Calculated properties

Compound, Symmetry, Functional, Remark, Result, expt.
LiYS2, P4/mmm, HSE06, -, formation energy -1.97 eV/atom, -
rhombohedral InGa5AlSb7, R3m, HSE06, -, calculated smallest direct gap 0.588 eV; hole mass (harmonic mean over directions) 0.122 m_e, -
rhombohedral Al7N3Sb4, R3, PBEsol, without LO-TO splitting, highest zone-center phonon frequency 594 cm-1, -
rhombohedral Cu2ZrCl6, R-3, rVV10, doubtful, hole mass (harmonic mean over directions) 1.981 m_e, -
ZnHgPb2O6, R3, PBEsol, -, bulk modulus 131 GPa, -
orthorhombic Ag2HgSiS4, Pmn2_1, PBEsol, -, bulk modulus 66 GPa, -
tetragonal TaVRh2, P4/mmm, PBEsol, -, density of states within about 0.4 eV of the Fermi level 0.971 states/eV per atom; highest zone-centre vibration of the computed cell 256.7 cm⁻¹; energy of mixing from VRh and TaRh in the P4/mmm structure -5.083 meV/atom, -
orthorhombic ScNbO4, Pnc2, r2SCAN+D3(BJ)-ATM, -, formation energy -3.37 eV/atom, -
monoclinic Ta5Co, P2/m, r2SCAN, -, net magnetic moment 0.15 μB/atom, -
orthorhombic TiSe2, Pbcn, GFN1-xTB (tight binding), doubtful: it relaxed to a cell whose proportions differ from the given one's by over 8%, volume 19.9 Å³/atom, TiSe2 (P-3m1): volume 21.60 Å³/atom (diffraction)
monoclinic Fe4CoNi, P2/m, r2SCAN, -, volume 11.6 Å³/atom, -
Y3PdAg2, P4/mmm, r2SCAN+D3(BJ)-ATM, -, volume 22.7 Å³/atom, -